Calculated properties

SevenNet-l3i5 (machine-learned potential) gives Mn4Pt2LiCu (space group C222) a volume of 13.4 Å³ per atom. TM gives VCo3 (space group Pm-3m) (+1.6% equibiaxial strain in (001)) a volume of 10.7 Å³ per atom. Measurements on unstrained VCo3 (P6/mmm) find a volume of 11.21 Å³/atom (diffraction). HSE06 predicts that Ag2B2SSe3 (space group C2) (C2 chemical order, 33% hetero-pairs) has a volume of 18.2 Å³ per atom. GGA-PBEsol predicts that HgZn3S4 (space group P-43m) (P-42m order) has a volume of 20.7 Å³ per atom. GGA-PBEsol gives Nb2Co3Cu (space group R-3m) (+2% biaxial strain in the (10-10) plane) a volume of 12.8 Å³ per atom. r²SCAN gives Na2InBiBr6 (space group R3) a volume of 33.8 Å³ per atom. PET-OMat-S+D3(BJ) (machine-learned potential) gives C18H16N2O4 (space group P-1) (at a pressure of 3 GPa) a volume of 8.1 Å³ per atom. Experiment gives C18H16N2O4 (P-1) at ambient pressure a volume of 9.92 Å³/atom (293 K, diffraction). PET-OMat-S (machine-learned potential) gives ZrTiMn2Cu8Ga4 (space group I4/mmm) a volume of 13.8 Å³ per atom. SevenNet-0 (machine-learned potential) predicts that KCaTi2O6 (space group P4/mmm) has a volume of 12.1 Å³ per atom. SevenNet-l3i5 (machine-learned potential) predicts that SrCuF4 (space group I4_1/a) has a volume of 15.0 Å³ per atom. Experiment gives SrCuF4 (I4/mcm) a volume of 14.16 Å³/atom (diffraction). HSE06 gives Y3RuSn3Ge2 (space group P-62m) ([1-100] axis strained uniaxially by -1.5%) a volume of 22.3 Å³ per atom. GGA-PBEsol gives BaCaCo2Si2 (space group P4mm) a volume of 21.6 Å³ per atom. GGA-PBE gives BaCo6Ni3As5 (space group P63/mmc) a volume of 14.7 Å³ per atom. MACE-MPA-0 (machine-learned potential) gives UGeTe (space group I4/mmm) a volume of 24.7 Å³ per atom. In experiments on it, the volume is 24.73 Å³/atom (diffraction). GGA-PBEsol predicts that CoAgRu6 (space group P2/m) has a volume of 13.4 Å³ per atom. GGA-PBEsol predicts that Sc4IrAg2Zn (space group R-3m) has a volume of 18.2 Å³ per atom. HSE06+D3 gives In2GaSe2S (space group P3m1) (at a pressure of 1 GPa) (remark: doubtful: the cell may not be fully relaxed) a volume of 26.1 Å³ per atom. r²SCAN predicts that Ag2AuAl (space group P4/mmm) has a volume of 16.8 Å³ per atom. GGA-PBEsol gives Li3Sn (space group Fm-3m) a volume of 17.2 Å³ per atom. SG4 gives NbPtCu4 (space group F-43m) a volume of 12.7 Å³ per atom. rev-vdW-DF2 predicts that cuprous azide (space group I4_1/amd) (at a pressure of 4 GPa) has a volume of 10.5 Å³ per atom. PET-MAD-S 1.6 (machine-learned potential) predicts that Heusler ScPd2Pb has a volume of 18.3 Å³ per atom. r²SCAN gives La2Zn5Al3 (space group P-4m2) (at 3 GPa) a volume of 19.2 Å³ per atom. GGA-PBEsol gives AlGaN2 (space group P3m1) (P3m1 chemical order, 50% hetero-pairs) a volume of 10.9 Å³ per atom.